Computed values

When SrAg2ZrF8 (space group I4/mmm) is calculated with r²SCAN, the net spin moment is 0.00 μB per atom.
When Pd2Te4Se3 (space group P3m1) is calculated with r²SCAN+rVV10, the calculated electronic band gap is 0.00 eV.
When Ca(N3)2 (calcium azide) (space group Fddd) (gap: own, wavelength: 589, thickness: 500) is calculated with r²SCAN, the refractive-index anisotropy at 589 nm is 0.858 and the reciprocal dispersive power is 17.0.
When NbMoCN (space group P3m1) is calculated with r²SCAN, the net spin moment is 0.00 μB per atom.
We ran r²SCAN on SrGa6 (space group Cmmm) and found that its formation energy is -0.24 eV per atom.
We ran r²SCAN on Li2ThCl6 (space group P-31m) and found that its net spin moment is 0.00 μB per atom.
We ran r²SCAN+rVV10 on Sr2Ga2I (space group P63/mmc) and found that its volume per atom is 30.2 Å³/atom.
We ran r²SCAN+rVV10 on Nb4C2PS2 (space group R3m) and found that its formation energy is -1.00 eV per atom.
We ran r²SCAN+rVV10 on RbSnI3 (space group Pm-3m) and found that its volume per atom is 46.3 Å³/atom. In the lab, RbSnI3 (Pnma) shows a volume of 41.84 Å³/atom (diffraction).
When C2Se2Cl4 (space group C2/m) is calculated with r²SCAN+D4, the volume per atom is 27.5 Å³/atom.
We ran r²SCAN on LaPaO4 (space group I41/amd) and found that its formation energy is -3.95 eV per atom.
We ran r²SCAN+rVV10 on K2HBr5 (space group Fmmm) and found that its density ρ is 3.28 g/cm³ and its cohesive energy (E_coh) is 2.50 eV per atom.
When ScGeH (space group Cmcm) is calculated with r²SCAN, the net spin moment is 0.00 μB per atom.
When KVBr6 (space group Pa-3) is calculated with r²SCAN+rVV10, the calculated electronic band gap is 0.62 eV.
We ran anisotropic Eliashberg theory in PBEsol on LaLuZn2 (space group Fm-3m) and found that its Tc obtained by solving the anisotropic Eliashberg equations is 6.5 K.
When LiWO3 (space group R3c) is calculated with r²SCAN, the net spin moment is 0.00 μB per atom.
When CaZrPt (space group F-43m) is calculated with GGA-PBEsol, the net spin moment is 0.00 μB per atom.
We ran r²SCAN+rVV10 on YCl3 (yttrium chloride) (space group R-3c) and found that its highest Γ-point phonon frequency without LO–TO splitting is 309 cm^-1, its position of the strongest Raman peak between 120 and 400 cm⁻¹ is 167 cm^-1, its absolute Raman efficiency of the dominant line in the 120–400 cm⁻¹ window is 58.3 10⁻⁹ per cm and steradian, its Raman efficiency summed over all non-longitudinal modes between 120 and 400 cm⁻¹ is 132.2 10⁻⁹ per cm and steradian and its area of the dominant Raman band in the 120–400 cm⁻¹ window normalised to the whole-spectrum area is 40 %.
When Li2PdP (space group R3m) is calculated with r²SCAN, the ρ(300 K) is 21.9 μΩ cm.
We ran PBE+U on NiMn2F6 (space group R3) and found that its net spin moment is 0.22 μB per atom.
When Cu2PSe4 (space group I-42m) is calculated with r²SCAN, the net spin moment is 0.00 μB per atom.
When KCdSn3 (space group I4mm) is calculated with r²SCAN, the formation energy is -0.16 eV per atom.
We ran evGW0 on MgCdSi2As4 (space group I-4) and found that its calculated electronic band gap is 2.20 eV.
We ran r²SCAN+rVV10 on Sn2AsBr (space group R-3m) and found that its net spin moment is 0.00 μB per atom.